DFT results

PBEsol gives orthorhombic In₂Al₂As₃Sb [Amm2, no. 38] a bulk modulus B_0 of 58 GPa.
PBEsol predicts that orthorhombic Li₂MgBrCl₃ [Amm2, no. 38] has a mean high-frequency relative permittivity of 3.107 and a directionally averaged long-wavelength refractive index of 1.763.
r2SCAN predicts that cubic CdRh₂ [Fd3̄m, no. 227] has an electronic density of states near the Fermi level (within about 0.2 eV) of 1.060 states/eV per atom.
r2SCAN predicts that NiAu2In [P4/mmm] has a mass per unit volume of 14.19 g/cc, an average nearest-neighbor distance of 2.732 Å, a unit-cell parameter a of 3.203 Å, a cell parameter along the c axis of 6.472 Å and an average of the 12 shortest interatomic distances from the In site of 3.001 Å.
r2SCANh gives orthorhombic BeHF [I2₁2₁2₁, no. 24] a calculated direct gap E_g,dir of 7.728 eV.
evGW0@r2SCAN predicts that trigonal Sn₃SeS₅ [P3m1, no. 156] (-0.75% (0001) biaxial strain) has a calculated direct gap E_g,dir of 2.387 eV.
r2SCAN predicts that rhombohedral Sr₂NF [R3̄m, no. 166] (cell parameters taken from Ba₂NF) has a calculated energy band gap of 1.39 eV.
PBEsol predicts that ZnSe has an atomic volume of 22.3 Å3/atom. In the lab, it shows a volume of 22.76 Å³/atom (diffraction).
LDA gives PtN2O2 [R-3m] (remark: doubtful: it relaxed to a cell whose proportions differ from the given one's by over 8%; without LO-TO splitting) a highest phonon wavenumber at q = 0 (without LO–TO splitting) of 2384 1/cm.
r2SCAN predicts that orthorhombic Na₂MgBrClI₂ [Immm, no. 71] has a softest optical mode frequency at q = 0 (negative if unstable) of -53.75 1/cm, a mean high-frequency relative permittivity of 3.113 and a directionally averaged long-wavelength refractive index of 1.764.
LDA predicts that rhombohedral Ti₂Pt₂GeSn [R3m, no. 160] (remark: doubtful) has a mean high-frequency relative permittivity of 19.83 and a directionally averaged long-wavelength refractive index of 4.453.
HSE06 predicts that hexagonal LaInSi [P6₃/mmc, no. 194] has an electronic density of states near the Fermi level (within about 0.2 eV) of 0.161 states/eV per atom.
r2SCAN+D3(BJ) gives Mg6In2N [Fm-3m] (remark: doubtful) an electronic density of states near the Fermi level (within about 0.2 eV) of 0.359 states/eV per atom.
GFN1-xTB (tight binding) predicts that rhombohedral In₃Al₂P₄N [R3m, no. 160] has a C44 of 21.59 GPa, a Poisson's ratio (Voigt–Reuss–Hill average) of 0.355, a Vickers hardness predicted by an empirical model of 3.214 GPa, a polycrystalline longitudinal sound velocity of 4.930 km s⁻¹, a speed of sound (shear waves, polycrystal) of 2.337 km s⁻¹ and a Debye temperature from elastic constants of 275.8 K.
optPBE-vdW gives β-HgS [F-43m] (+1% uniaxial strain along [001], other dimensions held) (remark: without LO-TO splitting) a highest phonon wavenumber at q = 0 (without LO–TO splitting) of 148 1/cm. As measured, HgS (F-43m) has a highest zone-centre phonon of 177 cm⁻¹ (film, optical spectra).
LDA gives tetragonal VNi₂Ag [P4/mmm, no. 123] an electronic density of states near the Fermi level (within about 0.2 eV) of 0.996 states/eV per atom.
RS-DDH predicts that rhombohedral SrAlInSnO₆ [R3, no. 146] (-1% (112̄0) biaxial strain) has a calculated energy band gap of 5.77 eV.
r2SCAN gives monoclinic Au₃Co₂NiO₆ [C2/m, no. 12] (remark: not the ground state) an atomic volume of 11.1 Å3/atom.
PBEsol predicts that triclinic Ru₃As₇P₅ [P1, no. 1] (remark: doubtful) has an ε_s of 25.9.
HSE06 gives rock-salt MgS [Fm-3m] a calculated energy band gap of 3.79 eV.
r2SCAN gives CaLuTeSe [R3m] an electronic density of states near the Fermi level (within about 0.2 eV) of 0.374 states/eV per atom, an average Fermi velocity of 6.018 10⁵ m/s, an unscreened plasma energy averaged over polarisation directions of 3.977 eV, a ħω_p,ab of 4.305 eV, a free-carrier plasma energy in the c direction of 3.222 eV and a directionally averaged resistivity–mean free path product of 20.43 10⁻¹⁶ Ω m².
r2SCAN gives trigonal Sn₂Cd₄SeTe₅ [P3m1, no. 156] (remark: without LO-TO splitting) a highest phonon wavenumber at q = 0 (without LO–TO splitting) of 145 1/cm.
SevenNet-0 (machine-learned potential) gives cubic Ni₃Sb [Pm3̄m, no. 221] a formation energy of -0.17 eV/atom. Measurements on Ni3Sb (δ, Pmmn) find a formation enthalpy of -75.3 kJ/mol.
PBEsol gives hexagonal ZrW₂AlC₂ [P6₃/mmc, no. 194] (cell parameters taken from ZrTa₂AlC₂) an electrical resistivity at 300 K of 90.7 μΩ cm.
EAM (force field) gives orthorhombic AgPd₂Pt₅ [Amm2, no. 38] an atomic volume of 15.1 Å3/atom.
r2SCAN+D4 gives cubic Ba₄PoTe₃ [Pm3̄m, no. 221] (+2.4% (001) biaxial strain) an atomic volume of 46.1 Å3/atom.
r2SCAN gives orthorhombic Ba₄Pd₄Te₃Se [Imm2, no. 44] a mean bond length at the Se site for 3-fold coordination of 2.667 Å.
mBEEF predicts that tetragonal Mg₆GaAl [P4/mmm, no. 123] has an atomic volume of 20.4 Å3/atom.
MACE-MPA-0 (machine-learned potential) gives tetragonal LuScTi₄Co₆ [I4/mmm, no. 139] (pressurized to 5 GPa) (remark: without LO-TO splitting) a highest phonon wavenumber at q = 0 (without LO–TO splitting) of 298 1/cm.
LDA predicts that Hf2AgIn [P4/mmm] has an electronic density of states near the Fermi level (within about 0.2 eV) of 0.700 states/eV per atom and an average Fermi velocity of 4.127 10⁵ m/s.
PBEsol gives rhombohedral InGa₄As₂P₃ [R3m, no. 160] (cell parameters taken from InAl₄As₂P₃) (remark: without LO-TO splitting) a highest phonon wavenumber at q = 0 (without LO–TO splitting) of 367 1/cm.
PBEsol predicts that orthorhombic CsK₂Br₃ [Immm, no. 71] has an arithmetic mean of the Voigt and Reuss shear moduli of 6.86 GPa, a Hill-averaged Young's modulus of 17.69 GPa, a structural energy difference relative to the P3̄m1 form of 7.94 meV/atom, a Poisson's ratio (Voigt–Reuss–Hill average) of 0.289 and a polycrystalline longitudinal sound velocity of 2.693 km s⁻¹.